Compound  Space group  measured  Functional  Result
BiRhO3  #148  BiRhO3 (Pnma): band gap = 1.3 eV (powder, diffuse reflectance)  HSE06 hybrid DFT  calculated Eg (direct) 2.58 eV; calculated E_gap with SO coupling 2.49 eV; ρ_calc 7.11 g/cm³; energy above the lowest-energy combination of other phases 28 meV/atom
KZrAsSe  #160  -  r2SCAN meta-GGA  calculated Eg (direct) 1.27 eV
CsKSi2  #142  -  HSE06 hybrid DFT  calculated Eg (direct) 1.98 eV; calculated E_gap with SO coupling 1.83 eV
GdScO3  Pnma  -  BEEF-vdW  calculated Eg (direct) 3.04 eV
ReSi3P3  #160  -  HSE06 hybrid DFT  calculated Eg (direct) 0.90 eV; calculated E_gap with SO coupling 0.47 eV
Ag2BeSnS4  I-42m  -  r2SCAN meta-GGA  calculated Eg (direct) 0.79 eV
AgAsS2  #148  AgAsS2 (phase not stated): smallest direct gap = 2.14 eV (293 K, photoconductivity spectral maximum)  HSE06 hybrid DFT  calculated Eg (direct) 2.48 eV
CaMo2O7  #4  -  HSE06 hybrid DFT  calculated Eg (direct) 5.29 eV; calculated E_gap with SO coupling 5.28 eV; ρ_calc 3.00 g/cm³; energy above the lowest-energy combination of other phases 47 meV/atom
SrY2Si3O10  #2  -  HSE06 hybrid DFT  calculated Eg (direct) 6.95 eV; calculated E_gap with SO coupling 6.82 eV
ZnGa2SnAs2P2  #5  -  r2SCAN+rVV10  calculated Eg (direct) 0.94 eV
NiAu2F12  R-3  -  HSE06 hybrid DFT  calculated Eg (direct) 3.59 eV
MoB2O6  #62  -  r2SCAN meta-GGA  calculated Eg (direct) 3.16 eV